DFT results

1. Mn₂GeCl₆ (C2/m, no. 12), parallel spins: OFR2 max. atomic spin moment m_s 4.492 Bohr magnetons
2. ordered Mo₀.₅W₀.₅C (P6̄m2, no. 187), at the lattice parameters of NbMoC₂: DFT (r2SCAN) elastic modulus C13 117.9 GPa, elastic modulus C33 833.7 GPa, elastic modulus C44 245.6 GPa, Poisson's ratio (Voigt–Reuss–Hill average) 0.187, longitudinal sound velocity v_l (polycrystalline) 7.382 km/s, transverse sound velocity v_t of the polycrystalline aggregate 4.581 km/s
3. L12 TiIr3 (Pm-3m), at 6 GPa: HISS mean atomic volume 13.7 Å3/atom; vs experiment: TiIr3 (Pm-3m) at ambient pressure: volume 14.36 Å³/atom (diffraction)
4. Co₅PdFe₂ (R3m, no. 160): SevenNet-l3i5 (machine-learned potential) (remark: without LO-TO splitting) ω_max(Γ) 375 cm⁻¹
5. PtAu4Cu3 (Pmmm): PET-OMAD-S (machine-learned potential) mean atomic volume 14.7 Å3/atom
6. MnIr4CuGe2 (P4/mmm): PET-OMat-S (machine-learned potential) (remark: not the ground state) ΔH_f -0.13 eV atom⁻¹
7. HfPd₂Cu (I4/mmm, no. 139): hybrid DFT (HSE06) DOS near E_F (about ±0.2 eV) 0.300 states/eV per atom, Fermi-surface average of v_F 6.841 10⁵ m/s
8. Nb2Se3 (P21/m), +1.2% biaxial strain in the (100) plane: DFT (r2SCAN) distance from selenium to the furthest atom in its first coordination sphere 3.064 Å, lattice strain Δd/d_0 of the (100) planes -0.720 %
9. Cd3S2Se (P-4m2): PBEsol0 calculated electronic band gap 2.32 eV
10. C₆H₅N₃OSe (P2₁, no. 4), at a pressure of 6 GPa: revPBE0 calculated electronic band gap 3.57 eV
11. Co₄Ni (Immm, no. 71), biaxial ε_∥ = +1%, (100) plane: DFT (PBEsol) mean atomic volume 10.5 Å3/atom
12. Lu2Cu2S5 (P42/m), on the lattice of La2Cu2S5: hybrid DFT (HSE06) calculated electronic band gap 0.00 eV
13. Cu3Fe2Co (Pm), at 2 GPa: DFT (r2SCAN) net magnetic moment μ 1.21 μB/atom
14. corundum-type In₂O₃, sheared by +4.5% between the [11̄00] and [112̄0] axes: hybrid DFT (HSE06) calculated electronic band gap 2.70 eV; vs experiment: unstrained In2O3 (corundum (α), R-3c): optical gap 3.7 eV
15. Bi₅As₄Te (Immm, no. 71): rSCAN DOS near E_F (about ±0.2 eV) 0.357 states/eV per atom
16. In₃Ga₃Sb₅As (Pm, no. 6): hybrid DFT (HSE06) electron effective mass 0.03 mₑ
17. TiAgCu₂ (Pmm2, no. 25): SevenNet-0 (machine-learned potential) G_H 23.79 GPa, polycrystalline Young's modulus (Hill) 66.80 GPa, Poisson's ratio (Voigt–Reuss–Hill average) 0.404, longitudinal sound velocity v_l (polycrystalline) 4.315 km/s, transverse sound velocity v_t of the polycrystalline aggregate 1.730 km/s, Debye temperature (elastic) 237.7 K
18. ordered Cd₀.₇₅Zn₀.₂₅S₀.₅Te₀.₅ (P3m1, no. 156): WC (remark: doubtful: the gap is so narrow that the bands may be crossed or inverted) calculated electronic band gap 0.03 eV
19. ScAl4N5 (Immm), -3.6% biaxial strain in the (001) plane, other dimensions held: hybrid DFT (HSE06) calculated electronic band gap 2.76 eV; vs experiment: Sc0.20Al0.80N (wurtzite, P63mc): band gap 5.4 eV (film, optical absorption)
20. TiSnS₂Se₂ (P3̄m1, no. 164): rev-vdW-DF2 G_H 19.41 GPa, polycrystalline Young's modulus (Hill) 49.23 GPa, elastic modulus C11 112.5 GPa, elastic modulus C12 28.67 GPa, elastic modulus C13 13.88 GPa, elastic modulus C33 35.13 GPa
21. ordered MnSe₀.₅Te₀.₅ (Cm, no. 8): DFT (PBEsol) ΔH_f -0.12 eV atom⁻¹
22. SiO2 (P6222), +0.8% uniaxial strain along [0001]: optB88-vdW (remark: doubtful) hole effective mass m_h* harmonically averaged over directions 2.543 mₑ
23. MgGeAl₂In₂O₈ (Cm, no. 8): MACE-MPA-0 (machine-learned potential) ΔH_f -2.15 eV atom⁻¹
24. Nb₂MoRu (Fm3̄m, no. 225): DFT (r2SCAN) Poisson's ratio (Voigt–Reuss–Hill average) 0.303, longitudinal sound velocity v_l (polycrystalline) 6.261 km/s, transverse sound velocity v_t of the polycrystalline aggregate 3.327 km/s, Debye temperature (elastic) 437.6 K